orthorhombic SrSnO3(001) surface (Pnma), 8.7 Å film | DFT-PBE | E_vac − E_VBM: 5.85 eV; vs experiment: SrSnO3 (Pnma): ionisation energy = 7.923 eV (film, 11 nm, in situ UPS)
Ta2S5(010) surface (Pmmn), 7.3 Å film | DFT-PBEsol | E_vac − E_VBM: 5.38 eV
Cd2AsCl(11-20) surface (P3m1), 6.7 Å film | DFT-PBE | E_vac − E_VBM: 5.27 eV
rhombohedral WS2, 2D sheet, 1 layer | HSE06@PBE | E_vac − E_VBM: 5.87 eV; vs experiment: WS2 (R3m): ionisation energy = 5.74 eV (film, 1 layer)
wurtzite ZnS(11-20) surface, 5.8 Å film | DFT-PBEsol | E_vac − E_VBM: 6.28 eV; vs experiment: ZnS (phase not stated): ionisation energy = 7.5 eV
BaTeO3(001) surface (P2_1/m), 13.5 Å film | DFT-PBEsol | E_vac − E_VBM: 5.14 eV
gamma-CsPbI3 (Pnma), (010) surface, 7.3 Å film | WC | E_vac − E_VBM: 5.97 eV; vs experiment: CsPbI3 (orthorhombic perovskite, Pnma): ionisation energy = 6.25 eV (film, UPS with fitted band onset)
In3AsSb2 (I-4m2), (100) surface, 4.5 Å film | DFT-PBEsol | E_vac − E_VBM: 4.81 eV
Rh2O3(0001) surface (R-3c), 7.0 Å film | WC | E_vac − E_VBM: 4.78 eV
Hf3S5Se (R3), 2D sheet, 3 layers | DFT-r2SCAN | E_vac − E_VBM: 6.52 eV
Hf2N2O(101) surface (I4/mmm), 11.2 Å film | PW91 | E_vac − E_VBM: 5.04 eV
TaSiC2(10-10) surface (P6_3mc), 5.5 Å film | DFT-PBEsol | E_vac − E_VBM: 5.18 eV
rhombohedral Bi(11-20) surface (R-3m), 6.8 Å film | DFT-PBEsol | E_vac − E_VBM: 4.49 eV
GeSb2Te4 (R3m), sheet, 1 layer | DFT-r2SCAN (remark: doubtful) | E_vac − E_VBM: 4.62 eV
CsI3 (Pnma), (001) surface, 5.2 Å film | DFT-HSE06 | E_vac − E_VBM: 6.85 eV
ordered In0.5Ga0.5Te(11-20) surface (R-3m), 4.3 Å film | DFT-PBEsol | E_vac − E_VBM: 5.22 eV
BiSbSeTe2 (P21/m), sheet, 2 layers | r2SCAN+rVV10 | E_vac − E_VBM: 5.16 eV
3R-MoSe2 (R3m), 2D sheet, 2 layers | optB88-vdW (remark: doubtful) | E_vac − E_VBM: 5.28 eV
ordered W0.5Mo0.5Te2, 2D sheet, under +0.8% of biaxial strain in its plane | DFT (LDA) | E_vac − E_VBM: 5.16 eV
Cs2PdI6 (I4/mmm), (100) surface, 8.9 Å film | DFT-PBEsol | E_vac − E_VBM: 5.77 eV
MgScAlO4(11-20) surface (R3m), 8.1 Å film | DFT-PBEsol | E_vac − E_VBM: 5.68 eV
quartz (SiO2) (P3_221), (0001) surface plane, 9.1 Å film | DFT-PBEsol | E_vac − E_VBM: 8.36 eV; vs experiment: SiO2 (amorphous): ionisation energy = 9.4 eV
RbGeCl3(100) surface (P2_1/m), 5.5 Å film | SCAN | E_vac − E_VBM: 6.62 eV
arsenopyrite FeAsS(100) surface, 10.4 Å film | DFT (LDA) (remark: doubtful) | E_vac − E_VBM: 5.11 eV
Ga6Te3SeS2, 2D sheet | PBE+D4 (remark: doubtful) | E_vac − E_VBM: 5.62 eV
rock-salt YN (Fm-3m), (001) surface, 17.2 Å film | DFT-r2SCAN | E_vac − E_VBM: 3.34 eV
ferroelectric LiNbO3(11-20) surface, 5.1 Å film | HSE06@PBE | E_vac − E_VBM: 7.51 eV
Li2NbBiO6(11-20) surface (R-3), 10.4 Å film | DFT-PBEsol | E_vac − E_VBM: 7.18 eV
ZrSiO4(100) surface (I-4m2), 5.6 Å film | DFT-PBEsol | E_vac − E_VBM: 5.91 eV
AgScS2(11-20) surface (R3m), 3.8 Å film | DFT-HSE06 | E_vac − E_VBM: 6.49 eV
α-GeSe, 2D sheet, 1 layer | DFT-HSE06 | E_vac − E_VBM: 4.79 eV; vs experiment: GeSe (orthorhombic layered, Pnma): ionisation energy = 5.48 eV (XPS)
ZrO2(010) surface (Pnma), 6.8 Å film | AM05 | E_vac − E_VBM: 5.57 eV